Q: What does r2SCAN+rVV10 give for Eu(OH)2Cl [P21/m]?
A: The crystal density is 5.14 g cm⁻³, the energy above the convex hull of competing phases is -47 meV/atom and the atomisation energy per atom is 4.43 eV per atom.

Experiment gives CoF2 (P42/mnm) a volume of 11.69 Å³/atom (diffraction).
Task: estimate the r2SCAN+U result for the cobalt fluoride CoF₂ [C2/m].
Answer: mean atomic volume 11.8 Å3/atom

Task: estimate the r²SCAN result for ThV₂Si₂C [P4/mmm].
Answer: crystal density 7.36 g cm⁻³, energy above the convex hull of competing phases -38 meV/atom, atomisation energy per atom 6.08 eV per atom and DOS at the Fermi level 0.54 per eV per atom

Task: estimate the HSE result for the terbium sulfide TbS₂ [P2₁/c] (remark: 4f levels left out).
Answer: E_g (HSE06) 0.96 eV

Task: estimate the GGA-PBE result for the nickel rhodium arsenide NiRh₃As₂ [P4̄m2].
Answer: G 52 GPa and Young's modulus E 143 GPa

Task: estimate the r²SCAN result for LaRhAs [I41md].
Answer: net spin moment 0.00 μ_B/atom

Task: estimate the r²SCAN result for the iridium silicide Ir₇Si [Fm3̄m].
Answer: net spin moment 0.00 μ_B/atom

Task: estimate the r2SCAN+U result for Fe2AlO4 [Imma].
Answer: largest local moment 3.99 μB, magnetic polarization J 0.00 T and FM stabilisation energy against the most favourable competing order -1 meV per magnetic atom

Q: What does HSE give for rock-salt CrN [Fm-3m]?
A: The calculated minimum direct band gap is 1.87 eV.

Task: estimate the HSE result for Cs₂GeF₆ [Fm3̄m].
Answer: calculated energy band gap 8.62 eV

Q: What does r2SCAN+U give for Ac2MnMoO6 [P-1]?
A: The crystal density is 8.44 g cm⁻³ and the energy above the convex hull of competing phases is 20 meV/atom.

Task: estimate the a learned potential, on a structure that the potential relaxed and DFT didn't result for WOF₃ [I4mm].
Answer: MLIP-relaxed volume (no DFT relaxation) 12.61 Å3/atom, formation energy from a machine-learning potential on its own relaxed structure without DFT relaxation -2.324 eV per atom and machine-learned force field energy above the hull of competing phases (MLFF-optimised geometry, not optimised by DFT) 172 meV/atom